Computed values

Formula & Space group & Case & Theory & Bulk modulus B$_0$ [GPa] & lab value \\
\hline
CuZnO2 & I41/amd & - & SevenNet-l3i5 (machine-learned potential) & 172 & - \\
Ni$_2$Fe$_2$Co$_3$ & R3m & - & MEAM (force field) & 204 & - \\
LiCa$_2$CuO$_4$ & P4/mmm & - & MACE-MPA-0 (machine-learned potential) & 110 & - \\
SrIn$_2$SnO$_6$ & R$\bar{3}$ & - & SevenNet-0 (machine-learned potential) & 89 & - \\
Hf$_3$PtS$_4$Te$_4$ & R3m & - & MACE-MPA-0 (machine-learned potential) & 32 & - \\
TiSiC$_2$ & R3m & ordered, space group R3m, 38% unlike pairs & PET-OMAD-S (machine-learned potential) & 180 & - \\
CdHfF6 & P4/mmm & - & SevenNet-0+D3(BJ) (machine-learned potential) & 40 & - \\
CdO & Fm-3m & - & optB88-vdW & 149 & bulk modulus 147 GPa (powder, high-pressure X-ray diffraction) \\